First-principles data

Q: What does r2SCAN+D3(BJ) give for C2HgN2 (No. 122) (remark: without LO-TO splitting)?
A: The top zone-centre optical mode is 2266 cm^-1.
In the lab, C2HgN2 (I-42d) shows a highest zone-centre phonon of 2194 cm⁻¹ (infrared spectroscopy).

Task: estimate the DFT-r2SCAN result for AuBa2Si (No. 160).
Answer: ab-plane electron-phonon resistivity at 300 K 39.68 μΩ·cm, phonon-limited resistivity along the c axis at 300 K 154.8 μΩ·cm, λ 0.339 and 300 K electron mean free path 7.705 nm

Q: What does TASK give for strontium oxide (No. 194) (using the BaO cell parameters)?
A: The computed smallest valence-to-conduction band gap at the same k-point is 4.365 eV.
In experiments on unstrained SrO (phase not stated), the smallest direct gap is 5.79 eV (2 K, at X).

Q: What does DFT-PBEsol give for Ni3Y2P4 (No. 115)?
A: The ΔHf is -1.14 eV per atom.

Task: estimate the OFR2 result for BiFeV (No. 194) (remark: doubtful).
Answer: cell volume per atom 15.6 Å³ per atom

Task: estimate the DFT-HSE06 result for AgMgBi (C2/m) (remark: doubtful: it includes the strain energy of another functional's geometry).
Answer: ΔHf -0.12 eV per atom

Q: What does DFT-HSE06 give for BiSnIn2Ni (No. 156) (remark: without LO-TO splitting)?
A: The top zone-centre optical mode is 198 cm^-1.

Q: What does DFT-HSE06 give for Ge7Si3 (No. 160)?
A: The computed band gap is 0.98 eV.

Q: What does DFT-PBEsol give for vanadium pentoxide (No. 12)?
A: The bulk elastic modulus is 61 GPa.
As measured, V2O5 (Pmmn) has a bulk modulus of 50 GPa.

Q: What does DFT-PBEsol give for MnFeCaP2 (No. 119)?
A: The C33 is 115.7 GPa, the C44 is 90.41 GPa, the polycrystalline Poisson's ratio ν (Hill average) is 0.176, the polycrystalline longitudinal sound velocity is 6.595 km s⁻¹, the vt (polycrystal) is 4.135 km s⁻¹ and the Debye temperature ΘD from the average sound velocity is 560.9 K.

Task: estimate the r2SCAN+rVV10 result for SrN6 (Fddd) (at 5 GPa).
Answer: computed band gap 4.05 eV

Task: estimate the rVV10 result for vanadium(III) oxychloride (No. 12) (remark: without LO-TO splitting).
Answer: top zone-centre optical mode 529 cm^-1